1. CoPt2W (Cmcm), at a pressure of 6 GPa: PBEsol cell volume per atom 13.6 Å3/atom
2. SnIn2 (Fm-3m): PET-MAD-S 1.6 (machine-learned potential) cell volume per atom 31.0 Å3/atom
3. Zr2Ag2Tl3Sn (Fmmm): SevenNet-0 (machine-learned potential) cell volume per atom 22.7 Å3/atom
4. InSc2S (R-3m), +1.5% uniaxial strain parallel to [1-100]: r2SCAN+D3(BJ)-ATM cell volume per atom 20.7 Å3/atom
5. lithium trichlorostannate (LiSnCl3) (Pm): r²SCAN cell volume per atom 28.0 Å3/atom
6. caesium iodate (CsIO3) (R3m), biaxial ε_∥ = -1.6%, (0001) plane: BLYP cell volume per atom 22.7 Å3/atom; vs experiment: unstrained CsIO3 (R3m): volume 20.37 Å³/atom (296 K, diffraction)
7. Al4As3Sb (R3m), +2% uniaxial strain parallel to [0001]: HSE06 cell volume per atom 24.7 Å3/atom
8. Sr2PtAuGa12 (I4/mmm), +1% biaxial strain in the (100) plane: PBEsol cell volume per atom 19.6 Å3/atom
9. Cu4In3Bi (Cm): PET-MAD-S 1.6 (machine-learned potential) cell volume per atom 19.1 Å3/atom
10. Sn2CaBa3O9 (P-3m1), biaxial ε_∥ = -3%, (10-10) plane: PBEsol cell volume per atom 14.6 Å3/atom
11. BaKBiTe3 (P21/m): PET-MAD-S 1.6 (machine-learned potential) cell volume per atom 39.8 Å3/atom
12. Sn3ZrLu4O14 (R-3m): PBEsol cell volume per atom 12.5 Å3/atom
13. Sc4Sb2PSe (P4/mmm): HISS cell volume per atom 22.4 Å3/atom
14. BiHfBa2O6 (C2/m): SevenNet-l3i5 (machine-learned potential) cell volume per atom 16.0 Å3/atom
15. Hf2AlKO6 (Amm2): PBEsol cell volume per atom 13.7 Å3/atom
16. WTaCo8Al2 (P3m1): PET-OMat-S (machine-learned potential) cell volume per atom 12.1 Å3/atom
17. GaAg2Ca3 (P4/mmm), biaxial ε_∥ = +2%, (100) plane: PET-MAD-S 1.6 (machine-learned potential) cell volume per atom 25.2 Å3/atom
18. Au2V (Cmcm), biaxial ε_∥ = +3.6%, (010) plane: MACE-MPA-0 (machine-learned potential) cell volume per atom 17.6 Å3/atom; vs experiment: unstrained Au2V (Cmcm): volume 15.93 Å³/atom (diffraction)
19. NbAg2LiSe4 (P-42m): PBEsol cell volume per atom 28.4 Å3/atom
20. Hf3S2Se2Te2 (P3m1): rev-vdW-DF2 cell volume per atom 25.5 Å3/atom
21. caesium hexachlorotantalate (CsTaCl6) (F-43m): PBEsol cell volume per atom 33.8 Å3/atom
22. Cr2ZrB4 (Immm): PBEsol cell volume per atom 9.1 Å3/atom
23. SrBaSTe (R3m): HSE06 cell volume per atom 35.0 Å3/atom
24. Sn2MgO3 (P3m1): r²SCAN cell volume per atom 18.6 Å3/atom
25. Ti4N3 (R-3m): PET-MAD-S 1.6 (machine-learned potential) cell volume per atom 10.7 Å3/atom
26. Hg5Pb3Se8 (P3m1): PBEsol cell volume per atom 32.2 Å3/atom
27. lanthanum orthotantalate (LaTaO4) (Pbca), biaxial ε_∥ = -1.2%, (001) plane: r2SCAN+SOC cell volume per atom 13.7 Å3/atom; vs experiment: unstrained LaTaO4 (Pbca): volume 13.66 Å³/atom (diffraction)
28. Li5NiTi2 (I4/mmm): PBEsol cell volume per atom 14.8 Å3/atom
29. MnCu2AgSe4 (Aem2): PBEsol cell volume per atom 21.1 Å3/atom
30. Nb6Ta (I4/mmm): PBEsol cell volume per atom 17.5 Å3/atom
31. Ni2Pt4VTa (C222): PET-OMat-S (machine-learned potential) cell volume per atom 14.4 Å3/atom
32. Zn6RuIrLa8 (Cmmm), at a pressure of 3 GPa: PBEsol cell volume per atom 23.1 Å3/atom